DFT results

ε-FeSi (P213), (001) surface, 4.4 Å film
functional: DFT-PBE
remark: doubtful
ionization potential: 4.59 eV

CaB₆ (calcium hexaboride) (Pm3̄m), (110) surface, slab thickness = 14.6 Å
functional: DFT-PBEsol
surface energy per unit area: 3.11 J m⁻²

Y2O3 (R-3c), neutral O vacancy, 30-atom cell
functional: DFT-PBE
average outward breathing displacement of the defect's nearest neighbours: 0.056 Å
maximum atomic displacement in the host lattice: 0.093 Å

α-zirconium nitride iodide (Pmmn)
functional: DFT (LDA)
electron effective mass m*: 0.36 m0

Al₃ScO₆ (P3̄m1), (101̄0) surface, slab thickness = 10.9 Å
functional: DFT-PBE
electron affinity: 3.06 eV

Nb₂C (diniobium carbide), thin film exposing the (101̄0) face, ~11 Å thick, outermost Nb replaced by Ti
functional: DFT (LDA)
electron work function: 3.20 eV

zircon-type lutetium phosphate (I41/amd, tetragonal), neutral antisite phosphorus on the lutetium sublattice, 36-atom cell
functional: DFT-PBEsol
calculated largest spacing between adjacent energy levels near the Fermi level: 4.536 eV
calculated HOMO-LUMO gap: 4.536 eV
measured: undoped LuPO4 (I41/amd): optical gap = 8.6 eV (host exciton creation energy)

Hg4ZnTe5 (Cm), neutral Hg vacancy (site 4 of 4), 30-atom cell
functional: DFT (LDA)
calculated HOMO-LUMO gap: 0.000 eV